First-principles data

HSE06@PBE gives gallium aluminum phosphide (Ga₂AlP₃) (space group P3m1) (applied [11-20]–[1-100] shear of +1.2%) a computed band gap of 2.3 eV.
PBE predicts that lead tin niobium oxide (Pb₂SnNb₃O₉) (space group P-3m1) has a computed band gap of 0.0 eV.
vdW-DF predicts that intermetallic Ir₄Cd (space group R-3m) ((0001)-plane biaxial strain: -0.75%) has a computed band gap of 0.0 eV.
In experiments on unstrained PtS (P42/mmc), the optical gap is 0.8 eV (300 K, direct). GW (G0W0 from PBE) gives PtS (space group P42/mmc) (-0.75% biaxial strain in the (001) plane) a computed band gap of 1.2 eV.
WC predicts that sodium copper oxide (NaCu₃O₂) (space group R-3m) (at a pressure of 10 GPa) has a computed band gap of 1.4 eV.
In experiments on ZrSiO4 (phase not stated), the band gap is 6.5 eV. SCAN predicts that zirconium orthosilicate (space group F-43m) has a computed band gap of 5.4 eV.
As measured, Ga1.5Al0.5O3 (alloy, monoclinic beta, C2/m) has a band gap of 5.15 eV (film, XPS energy loss onset). HSE06@PBE predicts that ordered Ga₁.₅Al₀.₅O₃ (space group Cm) (-1.2% uniaxial strain parallel to [010]) has a computed band gap of 4.3 eV.
PBE0 gives lithium chromium indium fluoride (LiCr₂InF₈) (space group I422) (ferromagnetic) a computed band gap of 3.5 eV.
PBEsol+D3 predicts that In2SeS (space group P-6m2) has a computed band gap of 0.3 eV.
LDA predicts that intermetallic Ag₂CoSn (space group P4/nmm) (applied [001]–[110] shear of +3.6%) has a computed band gap of 0.0 eV.
PW91 gives BaSrHf2O6 (space group P4/mmm) a computed band gap of 3.7 eV.
PBE predicts that LaTiNO₂ (space group Pmma) (at a pressure of 10 GPa) has a computed band gap of 0.8 eV.
HSE06@PBE predicts that a 2D sheet of germanium monophosphide (in-plane strain: -2.4%, biaxial) has a computed band gap of 2.3 eV.
PW91 predicts that a sheet of GaS (+1.6% uniaxial strain in its plane, at right angles to a shortest lattice vector) has a computed band gap of 2.2 eV.
PBE+D4 gives ordered InP₀.₂As₀.₈ (space group R3m) a computed band gap of 0.0 eV.
HSE06@PBE predicts that ordered Mg₀.₂Hg₀.₆Zn₀.₂Te (space group Cm) (using the MgCd₃ZnTe₅ cell parameters) has a computed band gap of 0.9 eV.